Simulation summary

| compound | space group | system | functional | remark | result | experiment |
|---|---|---|---|---|---|---|
| In2Ga3P4As | Imm2 | +1.6% biaxial strain in the (010) plane | revPBE | - | mean electron mass 0.06 electron masses | - |
| Mo1 Re1 Te4 | - | ultrathin sheet | RPBE | - | density of states within about 0.2 eV of the Fermi level 0.367 states/eV per atom | - |
| Ir3 La1 Si2 | P6/mmm | at 7.5 GPa | r2SCAN | - | volume 16.2 Å³ per atom | - |
| ordered Hg$_{0.5}$Zn$_{0.5}$Te | P$\bar{4}$m2 | on the lattice of CdZnTe2 | MACE-MPA-0+D3(BJ) (machine-learned potential) | - | lowest optical phonon at the zone centre (negative if imaginary) 25.81 cm⁻¹ | - |
| hafnium nitride | P6$_3$/mmc | - | r2SCAN | - | density of states within about 0.2 eV of the Fermi level 0.328 states/eV per atom | - |
| Ca2 Cu1 | Pnma | +2.4% uniaxial strain along [100] | PBEsol | doubtful | uniaxial stress, positive in tension 0.573 GPa | - |
| As1 Ca4 Na1 O3 | P$\bar{6}$m2 | - | PBE | - | energy of formation -1.86 eV per atom | - |
| Cu2 Ga1 O4 Sc1 | P$\bar{3}$m1 | - | LDA | - | volume 11.5 Å³ per atom | - |
| Ca3 Cd1 Cu2 O6 | P2/m | - | r2SCAN | - | density of states within about 0.4 eV of the Fermi level 0.132 states/eV per atom | - |
| gallium | I$\bar{4}$3d | +1.6% uniaxial strain along [111] | PBEsol | - | volume 17.9 Å³ per atom | unstrained Ga (Cmcm): volume = 18.63 Å³/atom (220 K, diffraction) |
| TaWCN | Pmm2 | +3% uniaxial strain along [001], other dimensions held | rev-vdW-DF2 | - | density of states within about 0.2 eV of the Fermi level 0.096 states/eV per atom; energy relative to the unstrained cell 19.20 meV/atom; uniaxial stress, positive in tension 18.67 GPa | - |
| ordered W$_{0.5}$Mo$_{0.5}$SSe | Cm | -1% biaxial strain in the (100) plane | PBE0@PBE | - | calculated band gap 1.93 eV | W0.5Mo0.5SSe (alloy, P63/mmc): optical gap = 1.74 eV (nanostructure, UV-Vis absorbance) |
| ordered Hf$_{0.5}$Zr$_{0.5}$C | R$\bar{3}$m | +3.38% shear strain between [1-100] and [11-20] | PBEsol | - | density of states within about 0.2 eV of the Fermi level 0.150 states/eV per atom; energy relative to the unstrained cell 8.122 meV/atom; shear stress 6.120 GPa; mean Fermi velocity 5.841 10⁵ m/s | - |
| molybdenum trifluoride | R$\bar{3}$c | - | PBEsol | - | largest spin moment on one atom 2.368 μB | ordered moment = 3 μB (rhombohedral VF3 type, for Mo, approximate, neutron diffraction) |
| Ir3 La1 | R$\bar{3}$m | at 12 GPa | PBEsol | - | lattice constant a 5.254 Å; lattice constant c 25.98 Å; density 17.22 g/cm³; mean distance to the nearest neighbour 2.704 Å; mean distance from the Ir site to its first shell of neighbours 2.825 Å | Ir3 La1 (rhombohedral PuNi3 type, R-3m) at ambient pressure: a = 5.32, c = 26.34 Å (hexagonal setting, diffraction) |
| lithium hydroxide | P4/nmm | -0.75% uniaxial strain along [100] | PBE+D3(BJ) | - | energy relative to the unstrained cell 0.161 meV/atom; uniaxial stress, positive in tension -0.524 GPa | - |